PBE run on rhombohedral CaPbS2 (R-3m) finished: effective mass of electrons = 0.27 m_e
PBE run on chalcopyrite CuGaSe2 (I-42d) finished: ρ = 5.339 g/cc, average nearest-neighbor distance = 2.440 Å, unit-cell parameter a = 5.672 Å, unit-cell parameter c = 11.26 Å, average distance from Ga to its 4 nearest neighbors = 2.471 Å [lab value: density 5.56 g/cm³ (chalcopyrite), a = 5.613, c = 11.022 Å (chalcopyrite, powder XRD)]
PW91 run on orthorhombic Ti2NbRu3 (Cmmm) finished: computed band-gap energy = 0.0 eV
LDA (VWN) run on 2H-TaS2 (P6_3/mmc), nanosheet, 1 layer finished: near-Fermi-level density of states (DOS, window half-width ≈ 0.2 eV) = 0.752 states/eV per atom
PBEsol+D3(BJ) run on trigonal BaSb2O6 (P-31m), neutral H interstitial defect, 27-atom cell, from the pure elements (remark: doubtful: it includes the strain energy of another functional's geometry) finished: defect formation enthalpy ΔH_f = 0.7 eV
PBEsol run on KRb3Na4Te4 (P-43m) finished: ω_max(Γ) of the simulation cell = 142.1 cm⁻¹, G_Hill = 1.95 GPa, Young's modulus E in the Hill approximation = 5.60 GPa, isotropic Poisson ratio (VRH) = 0.440
PW91 run on CdZnS2 (P63mc), (10-10) surface, 10.4 Å film finished: conduction band minimum below the vacuum level = 4.6 eV
rev-vdW-DF2 run on orthorhombic PbSe (Cmcm), nanosheet, 1 layer finished: computed band-gap energy = 1.3 eV [lab value: bulk PbSe (phase not stated): band gap 0.26 eV (direct, at L point)]
PET-OMat-S (machine-learned potential) run on hexagonal CoVTe4 (P-6m2), Mo on the vanadium site, 1 in 4 (remark: doubtful: it includes the strain energy of another functional's geometry) finished: substitution energy = 0.3 eV
LDA (VWN)+U run on scacchite (MnCl2) (R-3m) (remark: not the ground state) finished: highest spin moment of any atom = 4.571 μ_B
r2SCAN+rVV10 run on NaNCO (R3m), (11-20) surface, 3.5 Å film finished: ionization potential (IP) = 6.9 eV
PBE run on Li2PdAl (F-43m), Ge substituting for Al, 1 in 8 (remark: doubtful) finished: near-Fermi-level density of states (DOS, window half-width ≈ 0.4 eV) = 0.363 states/eV per atom
PBE run on trigonal BaAlSiH (P3m1), Sn on the Al site, under +0.5% of biaxial strain in the (0001) plane (on the ordered crystal's own axes), 1 in 9 (remark: doubtful) finished: substitution energy = 0.9 eV
PBE run on HfNb3N4 (Imm2), (100) surface, 4.5 Å film finished: work function = 3.9 eV
r2SCAN run on demicheleite-(I) (BiSI), neutral I vacancy, 24-atom cell, from the pure elements finished: defect formation enthalpy ΔH_f = 2.2 eV
PBEsol run on tetragonal HfZrO4 (P-4m2), neutral Zr vacancy, 24-atom cell finished: mean outward relaxation of the nearest neighbours around the defect = 0.057 Å, largest displacement of a host atom = 0.291 Å
PBEsol run on TaW, (100) film, about 8 Å thick finished: near-Fermi-level density of states (DOS, window half-width ≈ 0.2 eV) = 1.030 states/eV per atom
GW (G0W0 from PBE) run on NaCl-type SrO finished: computed band-gap energy = 4.8 eV [lab value: band gap 5.7 eV]
r2SCAN run on trigonal Sn2SiGe3 (P3m1), Ga on the Sn site (next to 3 Ge and 1 Si), 1 in 8 finished: unit-cell parameter a = 4.160 Å, unit-cell parameter c = 10.27 Å, avg. dopant–NN distance (4 neighbors) = 2.441 Å, atomic volume change ΔΩ/Ω_0 = -2.183 %
PBEsol run on Ta2C, (10-10) film, about 8 Å thick, with Nb for the outermost Ta finished: work function = 3.3 eV
MACE-MPA-0 (machine-learned potential) run on HgMgSe2 (P63mc), Sb substituting for Se (next to 1 Hg and 3 Mg), 1 in 16 finished: substitution energy = 2.2 eV
PET-OMat-S (machine-learned potential) run on triclinic InGaPAs (P1), neutral As antisite on the In site (next to 3 As and 1 P), 24-atom cell, from the pure elements finished: defect formation enthalpy ΔH_f = 1.4 eV
PBE run on SnGeO4 (P21/c), (010) surface, 7.5 Å film finished: average nearest-neighbor distance = 1.889 Å, z_max − z_min of the slab's atomic positions = 6.781 Å, shortest interatomic contact = 1.771 Å
PBEsol run on rhombohedral ZrWCO (R3m), Nb on the Zr site, 1 in 7 finished: near-Fermi-level density of states (DOS, window half-width ≈ 0.4 eV) = 0.325 states/eV per atom
PBEsol run on PtAl (P4/mmm) finished: near-Fermi-level density of states (DOS, window half-width ≈ 0.2 eV) = 0.344 states/eV per atom, average Fermi velocity = 8.860 10⁵ m/s
PBE+D3(BJ) run on hexagonal InGaS2 (P6_3mc), nanosheet, 2 layers finished: average nearest-neighbor distance = 2.442 Å, vertical height h between the lowest and highest atoms = 12.90 Å, average interlayer distance d = 7.961 Å
PBEsol run on InAlSb2 (R3m), Ge substituting for Al, 1 in 7 (remark: doubtful) finished: substitution energy = 0.9 eV
PBEsol run on trigonal YIn2Ga3N6 (P31m) finished: mean atomic volume = 14 Å³ per atom
HSE06@PBE run on GaAlO3 (R-3), (0001) surface, 17.7 Å film finished: conduction band minimum below the vacuum level = 2.3 eV
LAK run on wurtzite CuI (P63mc), neutral H interstitial, 36-atom cell, I-rich (remark: doubtful: it includes the strain energy of another functional's geometry) finished: defect formation enthalpy ΔH_f = 1.3 eV
PBE run on rhombohedral InGaAsSb (R3m) finished: unit-cell parameter a = 4.385 Å, unit-cell parameter c = 21.68 Å
PBE run on rhombohedral Al6P5As (R3) finished: ρ = 2.547 g/cc, average nearest-neighbor distance = 2.389 Å, unit-cell parameter a = 6.775 Å, unit-cell parameter c = 19.27 Å, average distance from Al to its 4 nearest neighbors = 2.400 Å